PET-OMat-S (machine-learned potential) predicts that hexagonal NiRu5 (P-6m2) (ε_[1-100] = +2.4%, uniaxial) has an average volume per atom of 14 Å^3/atom.

HSE06 gives cubic Pd3V (Pm-3m) (remark: doubtful) an average volume per atom of 15 Å^3/atom. In the lab, Pd3V (I4/mmm) shows a volume of 14.34 Å³/atom (diffraction).

r2SCAN gives trigonal Al5InAs3Sb3 (P3m1) an average volume per atom of 27 Å^3/atom.

r2SCAN predicts that orthorhombic Mg2GeO4 (Imma) has an average volume per atom of 10 Å^3/atom. Experimentally, Mg2GeO4 (Fd-3m) has a volume of 10.01 Å³/atom (diffraction).

LDA predicts that orthorhombic ordered In0.25Ga0.5Al0.25As (Amm2) (ε_[100] = -2%, uniaxial) has an average volume per atom of 23 Å^3/atom.

rVV10 gives trigonal PtSnS2Te2 (P3m1) an average volume per atom of 26 Å^3/atom.

r2SCAN gives HfPd2 (Fddd) an average volume per atom of 17 Å^3/atom.

PET-OMat-S (machine-learned potential) gives zinc-blende CdS (F-43m) an average volume per atom of 26 Å^3/atom. Experimentally, CdS (F-43m) has a volume of 24.81 Å³/atom (diffraction).

rVV10 predicts that monoclinic ScSb3Se4S2 (Pm) has an average volume per atom of 27 Å^3/atom.

PET-OMAD-S (machine-learned potential) predicts that Sr3MgO (Pm-3m) has an average volume per atom of 29 Å^3/atom.

MACE-MPA-0+D3(BJ) (machine-learned potential) gives monoclinic Zr3SeS2H3Cl3 (Cm) an average volume per atom of 18 Å^3/atom.

MACE-MPA-0 (machine-learned potential) predicts that tetragonal Ni2Co5Mn (I4/mmm) has an average volume per atom of 11 Å^3/atom.

N12 gives trigonal Sr3As2 (P-3m1) an average volume per atom of 32 Å^3/atom.

HSE06 predicts that tetragonal AlRu3Mo2 (P4/mmm) has an average volume per atom of 14 Å^3/atom.

N12 gives rock-salt PbTe (Fm-3m) (+1.5% uniaxial strain along [110]) an average volume per atom of 34 Å^3/atom. Experimentally, unstrained PbTe (Fm-3m) has a volume of 33.61 Å³/atom (298 K, diffraction).

PBEsol gives tetragonal MgB2C2 (I4/mcm) an average volume per atom of 9 Å^3/atom.

PET-OMat-S (machine-learned potential) gives VNi (P4/nmm) an average volume per atom of 12 Å^3/atom.

PET-OMAD-S (machine-learned potential) predicts that tetragonal AuPt2Ru (P4/mmm) has an average volume per atom of 15 Å^3/atom.

PBEsol gives monoclinic Pb2SrCs2Se2S2 (C2/m) an average volume per atom of 34 Å^3/atom.

PBEsol gives monoclinic ordered PbS0.25Se0.5Te0.25 (C2/m) an average volume per atom of 29 Å^3/atom.

r2SCAN predicts that cubic SnPtMn2 (F-43m) (remark: not the ground state) has an average volume per atom of 17 Å^3/atom.

r2SCAN gives tetragonal ordered Mg0.5Cd0.5Se (P-4m2) ((001)-plane biaxial strain: -2.4%) an average volume per atom of 27 Å^3/atom.

PBEsol predicts that Ag2CaCl4 (C2/m) has an average volume per atom of 25 Å^3/atom.

r2SCAN predicts that LaTlSe2 (P63/mmc) has an average volume per atom of 32 Å^3/atom.

HISS gives tetragonal AlCu3 (I4/mmm) an average volume per atom of 12 Å^3/atom.

HSE06 predicts that tetragonal SnPbIn2Rb2 (P4mm) has an average volume per atom of 37 Å^3/atom.

LC-ωPBE gives tetragonal InHg2AgSe4 (I-42m) an average volume per atom of 27 Å^3/atom.

r2SCAN predicts that Sr2CdO3 (P-3m1) has an average volume per atom of 16 Å^3/atom.

PBEsol gives trigonal VWTiC3 (P3m1) an average volume per atom of 10 Å^3/atom.

SOGGA gives rhombohedral ordered Mg0.2Zn0.8S0.8Se0.2 (R3m) ((0001)-plane biaxial strain: +2%) an average volume per atom of 21 Å^3/atom.

PET-OMAD-S (machine-learned potential) predicts that orthorhombic Al2NbTi2 (Amm2) has an average volume per atom of 16 Å^3/atom.

HSE06 predicts that tetragonal FeK2GeTe4 (I-42m) (ε_[001] = +1%, uniaxial) has an average volume per atom of 34 Å^3/atom.